Computed values

Crystal & Symmetry & System & Method & Remark & Result & experimental value \\
\hline
Ti₃Si₄C₇ & R3m, #160 & - & BEEF-vdW & without LO-TO splitting & ω_max(Γ) 837 cm⁻¹ & - \\
Cu₂PbTe₃ & Imm2, #44 & - & LDA & - & electronic density of states near the Fermi level (within about 0.2 eV) 0.569 states/eV per atom & - \\
InGaBi₂S₂ & Cm, #8 & - & rVV10 & - & maximum zone-centre phonon frequency ω_max of the modelled cell 260.7 cm⁻¹; energy relative to the composition-weighted average of InBiS and GaBiS in their C2/m forms 4.083 meV/atom & - \\
ZrNbRe₂ & P4/mmm, #123 & - & LDA & - & lowest zone-center optical phonon frequency (negative if imaginary) 127.8 cm⁻¹ & - \\
Sr₃GeO & Imma, #74 & - & PBEsol & - & atomic volume 25.2 Å³ per atom & Sr3GeO (Pnma): volume 25.73 Å³/atom (diffraction) \\
c-boron nitride & - & +0.75% shear strain between [110] and [001] & DD-r2SCANH & - & computed lowest direct band-gap energy E_dir 11.51 eV & BN (hexagonal (layered), P63/mmc): smallest direct gap 6.42 eV (film, 300 K, photocurrent excitation spectroscopy) \\
Ba3SnO4 & I4/mmm & - & r2SCAN & - & atomic volume 19.8 Å³ per atom & - \\
In₆AsSb₅ & P3m1, #156 & - & PET-OMAD-S (machine-learned potential) & - & formation enthalpy -0.08 eV/atom & - \\
SbCu & P6₃/mmc, #194 & - & optB88-vdW & - & formation enthalpy 0.12 eV/atom & - \\
LiSc₂In & Cmcm, #63 & - & PET-OMAD-S (machine-learned potential) & - & shear modulus (VRH average) 30.31 GPa; E_Hill 76.49 GPa; isotropic Poisson ratio (VRH) 0.262; longitudinal wave velocity of the polycrystalline aggregate 4.728 km/s; transverse acoustic velocity v_T in polycrystalline form 2.686 km/s; θ_D from the mean sound velocity 322.7 K & - \\
Cr₆AlGa₂C₃ & C2/m, #12 & - & MACE-MPA-0 (machine-learned potential) & - & bulk modulus B 195 GPa & - \\
L12 Cu₃Al & - & - & rSCAN & doubtful: it includes the strain energy of another functional's geometry & formation enthalpy -0.18 eV/atom & Cu3Al (phase not stated): formation enthalpy -16.8 kcal/mol (298 K) \\